DFT results

TiVO4 [I-4m2], started as I-4m2; HSE03; magnetic moment: 0.17 μ_B/atom
VSSe, nanosheet, in-plane strain: +0.5%, biaxial; GGA-PBE; lowest ω$_{opt}$(Γ) (< 0 if imaginary): 151.0 cm⁻¹
TaGe [F-43m]; PET-OMAD-S (machine-learned potential); volume per atom: 24.1 Å3/atom
ScInN$_{2}$ [R-3m, #166]; r²SCAN; bulk modulus B: 200 GPa
ZrV2Cu4Si6 [I4/mmm]; GGA-PBE; length of lattice vector a: 3.592 Å; unit-cell parameter c: 27.18 Å
CuPt-ordered Ga$_{2}$PAs [R3m, #160]; r2SCAN+D3(BJ); lowest ω$_{opt}$(Γ) (< 0 if imaginary): 72.78 cm⁻¹
Nb$_{4}$Sb$_{2}$O [P-6m2, #187]; GGA-PBEsol; ΔH$_{f}$: -0.45 eV/atom
Sc3In2N5 [I4/mmm], -1% biaxial strain in the (001) plane; PET-OMat-S (machine-learned potential) (remark: without LO-TO splitting); highest-frequency Γ mode without LO–TO splitting: 594 cm⁻¹
LaCrGe$_{3}$ [P6$_{3}$/mmc, #194], +3% (10-10) biaxial strain; DFT-LDA; magnetic moment: 0.25 μ_B/atom; vs observed: unstrained LaCrGe3 (hexagonal, P63/mmc): saturation moment per atom 0.25 μB
Lu2SbBi [R-3m]; MACE-MPA-0 (machine-learned potential); volume per atom: 29.0 Å3/atom
ReMn$_{3}$Zn$_{4}$ [P4/mmm, #123]; GGA-PBE (remark: doubtful: it includes the strain energy of another functional's geometry); ΔH$_{f}$: 0.14 eV/atom
CsSc2P2 [I4/mmm]; SCAN (remark: doubtful: it includes the strain energy of another functional's geometry); ΔH$_{f}$: -1.13 eV/atom
HfTiZr2O8 [I-42m]; PET-OMat-S (machine-learned potential); volume per atom: 11.2 Å3/atom
B2 AuCd [Pm-3m, #221]; PET-OMat-S (machine-learned potential); volume per atom: 19.5 Å3/atom; vs observed: volume 18.30 Å³/atom (diffraction)
Au1 Cl1 Te2 [Cmcm], external pressure of 1.5 GPa; PW91; computed energy band gap: 0.00 eV
ZrMo$_{2}$O$_{8}$ [C2/c, #15], +1.5% (010) biaxial strain; GGA-PBE; length of lattice vector a: 11.61 Å; cell length b: 7.941 Å; unit-cell parameter c: 7.670 Å; ρ$_{calc}$: 4.574 g/cm^3; avg. NN distance r$_{NN}$: 1.839 Å; shortest O–neighbor distance in the first coordination shell: 1.683 Å; vs observed: ZrMo2O8 (C2/c): a = 11.424, b = 7.93, c = 7.461 Å (single crystal, 293 K, single-crystal X-ray diffraction, on the paper's own axes); unstrained ZrMo2O8 (monoclinic, C2/c): density 4.771 g/cm³ (powder, X-ray density, X-ray diffraction)
LiMg$_{2}$Pt [Fm-3m, #225], +2% biaxial strain parallel to (111), zero out-of-plane strain; GGA-PBE; avg. NN distance r$_{NN}$: 2.781 Å; shortest Li–neighbor distance in the first coordination shell: 2.783 Å; longest Li bond length in the first coordination shell: 2.831 Å
InGaSTe [Pm]; PBE+D4; computed E$_{g}$ (direct): 1.120 eV
TiNiSi [F-43m, #216]; GGA-PBEsol; hole conductivity effective mass (directional harmonic mean): 1.117 mₑ
CuScSn$_{2}$O$_{6}$ [R3, #146]; MACE-MPA-0 (machine-learned potential); lowest ω$_{opt}$(Γ) (< 0 if imaginary): 84.76 cm⁻¹
Co$_{4}$InBi [P-6m2, #187], at 6 GPa; vdW-DF-cx; electronic density of states near the Fermi level (within about 0.2 eV): 1.517 states/eV per atom; spin polarisation near the Fermi level: -53.10 %; largest atomic spin magnetic moment: 0.955 Bohr magnetons
GaS, sheet; r2SCAN+SOC; VBM depth below vacuum: 6.42 eV
rocksalt BP; GGA-PBEsol; computed energy band gap: 0.00 eV; vs observed: BP (F-43m): band gap 2.2 eV (powder, optical spectroscopy)
Hf4Ni7Ge6 [Im-3m]; GGA-PBE; volume per atom: 14.6 Å3/atom
InAlCO [P6$_{3}$mc, #186]; GGA-PBEsol (remark: doubtful: the gap is so narrow that the bands may be inverted); electron effective mass m*: 0.20 mₑ
InGaO$_{3}$ [Cm, #8], +3% (100) biaxial strain; GGA-PBE; volume per atom: 12.7 Å3/atom; vs observed: unstrained InGaO3 (P63/mmc): volume 11.42 Å³/atom (diffraction)
NbP [I4$_{1}$md, #109], +0.75% (001) biaxial strain; PET-OMat-S (machine-learned potential); volume per atom: 16.3 Å3/atom
GaSbSeTe2, sheet; MACE-MPA-0 (machine-learned potential) (remark: without LO-TO splitting); highest-frequency Γ mode without LO–TO splitting: 233 cm⁻¹
LiCuO [I4/mmm]; GGA-PBE (remark: doubtful); electron effective mass m*: 0.66 mₑ
TiSi2O6 [C222], +1% biaxial strain in the (001) plane; GGA-PBE; E$_{strained}$ − E$_{unstrained}$: 0.924 meV per atom; average in-plane stress (tensile positive): 1.103 GPa
3C-GeC, -2.25% biaxial strain parallel to (110), zero out-of-plane strain; PET-OMAD-S (machine-learned potential); E$_{strained}$ − E$_{unstrained}$: 18.15 meV per atom; average in-plane stress (tensile positive): -11.44 GPa
Na$_{2}$Nb$_{2}$O$_{3}$S$_{3}$ [R3, #146]; r2SCAN+D3(BJ); hole conductivity effective mass (directional harmonic mean): 0.908 mₑ